Calculated properties

formula; symmetry; case; method; remark; result; expt.
tetragonal ZrSnTe; P4/nmm, No. 129; -; DFT-PBE; -; volume 25 Å³/atom; -
rhombohedral phosphorus(III) iodide; R3̄, No. 148; -; HSE06@PBE; -; computed smallest direct gap 2.943 eV; -
orthorhombic ordered Ga₀.₇₅Al₀.₂₅P; Amm2, No. 38; -; DFT-PBEsol; without LO-TO splitting; highest zone-center phonon 438 cm-1; -
orthorhombic InB₅N₆; Amm2, No. 38; -; r2SCAN+rVV10; -; computed band gap 0.9 eV; -
trigonal ordered MoSe₁.₅Te₀.₅; P3m1, No. 156; +1% uniaxial strain along [11-20], other dimensions held; PBE+D3(BJ); -; computed smallest direct gap 1.064 eV; MoSe1.5Te0.5 (alloy, P63/mmc): optical gap 1.42 eV (1 layer, photoluminescence peak)
BaCaOSe; P4/mmm; at 4.5 GPa; DFT-PBE; -; "lattice constant a 3.920 Å; lattice constant c 6.162 Å; density 4.777 g/cm³; mean distance to the nearest neighbour 2.772 Å; shortest distance from Ca to its first shell of neighbours 2.772 Å; longest distance from Ca to its first shell of neighbours 3.081 Å"; -
tetragonal TiSn₂; I4/mcm, No. 140; -; DFT-PBE; -; density of states within about 0.2 eV of the Fermi level 0.783 states/eV per atom; -
monoclinic LuScSi₂O₇; C2, No. 5; +3.6% biaxial strain in the (100) plane; HSEsol; -; computed smallest direct gap 6.506 eV; -
AlInPAs; R3m; -0.8% biaxial strain in the (11-20) plane; DFT-PBE; -; strain normal to the (11-20) plane 0.518 %; -
KCaI3; P4/mbm; on the lattice of KSrI3; HSE06@PBE; -; computed band gap 4.3 eV; -
epsilon-cobalt monosilicide; -; +2% uniaxial strain along [001]; MACE-MPA-0 (machine-learned potential); -; lowest optical phonon at the zone centre (negative if imaginary) 165.8 cm⁻¹; -
cubic CuIn; Pm3̄m, No. 221; -; DFT-PBE; -; "density 8.273 g/cm³; mean distance to the nearest neighbour 2.854 Å; lattice constant a 3.296 Å; mean distance from the Cu site to its 8 nearest neighbours 2.854 Å"; -
monoclinic Hg₃Zn₂S₃Se₂; Cm, No. 8; -; Stillinger-Weber (force field); -; bulk modulus 66 GPa; -
tetragonal Pt₃Ni₃Pb₂; P4̄m2, No. 115; -; PET-OMat-S (machine-learned potential); -; volume 16 Å³/atom; -
In3GaSbAs3; Pmm2; -; DFT-PBEsol; -; volume 28 Å³/atom; -
Li2ZnOSe; P4/mmm; +2.4% uniaxial strain along [100], other dimensions held; MACE-MPA-0 (machine-learned potential); without LO-TO splitting; highest zone-center phonon 500 cm-1; -